Q: What does r²SCAN+D3(BJ) give for monoclinic Pb2Zn3CdO6 in C2, monoclinic (remark: doubtful: it includes the strain energy of another functional's geometry)?
A: The ΔEf is -1.34 eV/atom.

Q: What does SevenNet-l3i5 (machine-learned potential) give for rhombohedral MgCdZn2O4 in R3m, rhombohedral?
A: The K0 is 116 GPa.

Task: estimate the vdW-DF-C09 result for NbTiPd2Cu2Al2 in P-4m2 (remark: doubtful: it includes the strain energy of another functional's geometry).
Answer: ΔEf -0.43 eV/atom

Task: estimate the PBEsol+U result for monoclinic Mg2CdZnSe2S2 in C2, monoclinic (remark: doubtful: it includes the strain energy of another functional's geometry).
Answer: formation energy referenced to the I-42m phases of Mg2CdZnSe4 and Mg2CdZnS4 3.670 meV atom⁻¹

Task: estimate the optB86b-vdW result for monoclinic Zr2Co2FeNi in C2/m, monoclinic (remark: doubtful: it includes the strain energy of another functional's geometry).
Answer: ΔEf -0.35 eV/atom

Task: estimate the DFT-PBEsol result for orthorhombic In3PSb2 in Pmm2, orthorhombic.
Answer: K0 49 GPa

Q: What does PBE0 give for YCrF6 in R-3?
A: The minimum optical phonon frequency ω_min at the Γ point (imaginary modes negative) is 16.62 1/cm.

Q: What does SevenNet-l3i5 (machine-learned potential) give for tetragonal V2NiPd5 in I4/mmm, tetragonal?
A: The atomic volume is 14.3 Å³/atom.

Task: estimate the DFT-PBEsol result for monoclinic BeSiBiSb in Cc, monoclinic (remark: doubtful).
Answer: static dielectric constant 16.8

Q: What does DFT-PBEsol give for monoclinic ZrNbAl6 in C2/m, monoclinic?
A: The calculated electronic band gap is 0.00 eV.

Q: What does DFT-PBEsol give for monoclinic Li2Ga2Se3Te in C2, monoclinic (+2% isotropic strain within the (010) plane)?
A: The atomic volume is 24.8 Å³/atom.

Task: estimate the SCAN+rVV10 result for ferroelectric orthorhombic HfO2 (+1% isotropic strain within the (100) plane).
Answer: atomic volume 11.0 Å³/atom
In the lab, unstrained HfO2 (P21/c) shows a volume of 11.53 Å³/atom (diffraction).